| formula | symmetry | case | observed | theory | remark | result |
|---|---|---|---|---|---|---|
| At₂Pb | - | free-standing 2D crystal, bilayer, 180° twist, At above subsurface At | - | SCAN+rVV10 | - | conduction band minimum below the vacuum level 3.9 eV |
| ordered ZnPbP₀.₅Sb₀.₅Bi | P1 | - | - | r2SCAN | doubtful: it includes the strain energy of another functional's geometry | ΔEf 0.0 eV atom⁻¹ |
| AuHfIn | F-43m | - | - | WC | - | hole effective mass mh* harmonically averaged over directions 0.544 m_0 |
| CoCuFeNi | Pmm2 | 1/1 SL | - | PBEsol | - | mean density of states in a window of roughly ±0.4 eV centred on EF 0.890 states/eV per atom; spin polarisation near the Fermi level -48.65 %; maximum site-projected spin moment 2.514 μB |
| alpha-CTa₂ | - | - | - | rev-vdW-DF2 | - | bulk modulus K 265 GPa |
| AlGaMgSe₄ | P2 | 2/2 SL | - | HSE06 | - | density ρ 4.086 g/cc; average distance from each atom to its closest neighbor 2.437 Å; unit-cell edge length a 5.470 Å; b-axis lattice constant 10.94 Å; c lattice constant 5.935 Å; β (conventional cell) 90.00 ° |
| As₂CuMgY | P3m1 | - | - | vdW-DF2 | - | calculated band gap 0.6 eV |
| AsCdFr | P-6m2 | - | - | r2SCAN | - | volume per atom 36 Å^3/atom |
| ordered Cu₂GeTe₀.₅S₀.₅Se₂ | Cm | 2/2 SL | - | r2SCAN | - | ΔEf -0.3 eV atom⁻¹ |
| AgGa3AsPSe2 | Pm | 2 + 2 superlattice | - | HSE06 | - | volume per atom 23 Å^3/atom |
| zeta′-Au₅Sn | - | - | volume 17.88 Å³/atom (diffraction) | r2SCAN | - | volume per atom 18 Å^3/atom |
| Co2PtPdCuSi | Pmm2 | 3 + 3 superlattice | - | r2SCAN | doubtful: it includes the strain energy of another functional's geometry | ΔEf 0.0 eV atom⁻¹ |
| ordered Ba₀.₅Sr₀.₅NiZnSiGe | P2 | 2/2 SL | - | PET-OMat-S (machine-learned potential) | - | ΔEf -0.4 eV atom⁻¹ |
| ordered ZnSe₀.₅S₀.₅ | P4/mmm | 3/3 SL | - | v2-sregTM | - | mean density of states in a window of roughly ±0.4 eV centred on EF 0.218 states/eV per atom |
| Rh2PtTi4 | R-3m | - | - | PET-OMat-S (machine-learned potential) | - | G_VRH 27.66 GPa; aggregate Young's modulus Y (VRH) 78.42 GPa; elastic modulus C11 233.6 GPa; elastic modulus C12 146.3 GPa; elastic modulus C13 116.6 GPa; elastic modulus C33 208.8 GPa |
| Sr₃Zn | P4/mmm | - | - | BEEF-vdW | - | mean density of states in a window of roughly ±0.4 eV centred on EF 1.029 states/eV per atom |